{"formula": "Ca4ZnO5", "sg": "I4/m", "case": "Ga substituting for Ca, 25% Ga", "xc": "DFT (PBE)", "cell length c [Å]": 4.686, "mean dopant-site bond length (CN = 6) [Å]": 2.421, "change in cell volume per atom [%]": -0.239}
{"formula": "monoclinic ordered Hf0.5Ti0.5O2 (001) surface", "sg": "P2/c, No. 13", "case": "10.3-Å-thick slab", "xc": "RPBE", "computed minimum direct band gap [eV]": 2.248}
{"formula": "cubic CoAl2O4", "sg": "Fd-3m, No. 227", "case": "neutral vacant Co site, supercell size: 28 atoms, reference: pure elements", "xc": "DFT (PBE)", "remark": "doubtful: it includes the strain energy of another functional's geometry", "formation energy [eV]": 2.18}
{"formula": "Si3N4", "case": "(0001) film, roughly 7 Å in thickness, outermost N sites occupied by P", "xc": "DFT (LDA)", "ionization potential [eV]": 6.05}
{"formula": "ZnS", "sg": "P42/mnm", "xc": "HSE06@PBE", "computed band gap [eV]": 3.45, "experiment": "ZnS (cubic, F-43m): band gap = 3.68 eV (298 K)"}
{"formula": "MoVSTe3", "sg": "P3m1", "case": "neutral Te vacancy (site 2 of 3), 24-atom cell, from the pure elements", "xc": "rVV10", "remark": "doubtful: it includes the strain energy of another functional's geometry", "formation energy [eV]": 0.61}
{"formula": "orthorhombic Cu3CdAl8", "sg": "Cmmm, No. 65", "xc": "DFT (PBEsol)", "cell parameter a [Å]": 8.269, "b [Å]": 11.86, "cell length c [Å]": 4.104}
{"formula": "cubic ScAuGe", "sg": "F-43m, No. 216", "xc": "DFT (PBEsol)", "V/N [Å³/atom]": 19.8, "experiment": "ScAuGe (P63mc): volume = 18.34 Å³/atom (diffraction)"}
{"formula": "orthorhombic ordered Mg0.25Zn0.75O", "sg": "Amm2, No. 38", "case": "Cu on the Zn site (site 1 of 2), substituted fraction x = 1/12", "xc": "DFT (PBE)", "total magnetization of the cell [Bohr magnetons]": 1, "largest local spin magnetic moment μ_spin [Bohr magnetons]": 0.571}
{"formula": "CoB", "case": "(010) film, roughly 11 Å in thickness, outermost B sites occupied by P", "xc": "rSCAN", "average DOS within approximately ±0.2 eV of the Fermi level [states/eV per atom]": 0.696}
{"formula": "fluorite-type Al2Cu", "sg": "Fm-3m", "xc": "DFT (PBEsol)", "enthalpy of formation [eV/atom]": -0.18, "experiment": "Al2Cu (I4/mcm): formation enthalpy = -9.75 kcal/mol (298 K)"}
{"formula": "SrMgScCd", "sg": "P4mm", "case": "(110) surface, 7.8 Å film", "xc": "DFT (LDA)", "computed band gap [eV]": 0.00}
{"formula": "orthorhombic GeSi5", "sg": "Imm2, No. 44", "case": "neutral vacant Ge site, supercell of 30 atoms, under germanium-rich conditions", "xc": "DFT (PBE)", "remark": "doubtful: it includes the strain energy of another functional's geometry", "formation energy [eV]": 3.37}
{"formula": "Ta2VS6", "case": "sheet", "xc": "DFT (PBEsol)", "average DOS within approximately ±0.4 eV of the Fermi level [states/eV per atom]": 0.609, "degree of spin polarisation around E_F [%]": -4.59, "largest local spin magnetic moment μ_spin [Bohr magnetons]": 0.547}
{"formula": "tetragonal ordered ZrGe0.5Si0.5O4", "sg": "I-4, No. 82", "case": "neutral vacant O site (next to 1 Ge), supercell of 24 atoms", "xc": "DFT (PBE)", "maximum displacement of a host atom from its unrelaxed position [Å]": 0.343}
{"formula": "orthorhombic ordered Ge0.75Si0.25O2", "sg": "Immm, No. 71", "xc": "HSE06@PBE", "computed largest gap near E_F [eV]": 3.747, "computed electronic gap between occupied and empty levels [eV]": 3.747}
{"formula": "trigonal CaCd2Sb2 (10-11) surface", "sg": "P-3m1, No. 164", "case": "14.2-Å-thick slab", "xc": "HSE06@PBE", "computed band gap [eV]": 1.03}
{"formula": "GaAl2PAs2", "sg": "P3m1", "case": "neutral As vacancy (next to 4 Al), 24-atom cell", "xc": "HSE06+D3(BJ)", "remark": "doubtful", "total magnetization of the cell [Bohr magnetons]": 0.500, "largest local spin magnetic moment μ_spin [Bohr magnetons]": 0.038}
{"formula": "MoSi2-type Hf2Cu", "sg": "I4/mmm", "case": "(001) surface, 11.2 Å film", "xc": "DFT (r2SCAN)", "vacuum work function [eV]": 3.84}
{"formula": "B1 NaCl (001) surface", "case": "14.0-Å-thick slab", "xc": "DFT (PBEsol)", "average nearest-neighbor distance ⟨d_NN⟩ [Å]": 2.780, "geometric slab thickness excluding atomic radii [Å]": 11.30, "minimum atomic pair distance r_min [Å]": 2.753}
{"formula": "Mn2CoNi", "sg": "P4/mmm", "xc": "PW91", "remark": "doubtful: it includes the strain energy of another functional's geometry", "enthalpy of formation [eV/atom]": -0.06}
{"formula": "rhombohedral InS", "sg": "R3m, No. 160", "case": "sheet, layer count 1", "xc": "HSE06@PBE", "ionization potential [eV]": 6.93}
{"formula": "rhombohedral ordered K0.5Na0.5TaO3", "sg": "R3, No. 146", "xc": "DFT (r2SCAN)", "density ρ [g cm⁻³]": 6.149, "average nearest-neighbor distance ⟨d_NN⟩ [Å]": 2.045, "cell parameter a [Å]": 5.407, "cell length c [Å]": 16.64, "average nearest-neighbor distance around Na (CN = 6) [Å]": 2.493, "average nearest-neighbor distance around K (CN = 6) [Å]": 2.651}
{"formula": "fcc Ca (110) surface", "sg": "Fm-3m, No. 225", "case": "9.8-Å-thick slab", "xc": "DFT (r2SCAN)", "surface energy σ [J/m^2]": 0.58}